{"formula": "CdCl2", "sg": "R-3m", "case": "structure relaxed with r2SCAN+rVV10", "xc": "B3LYP", "remark": "it relaxed far from the starting structure", "calculated band gap Eg [eV]": 5.14, "expt.": "band gap 6.4 eV (single crystal, near-normal-incidence reflectance)"}
{"formula": "rhombohedral CsGeI3", "xc": "r²SCANh", "a-axis lattice constant [Å]": 8.448, "cell parameter along the c axis [Å]": 10.845, "expt.": "a = 8.358, c = 10.61 Å (293 K, diffraction)"}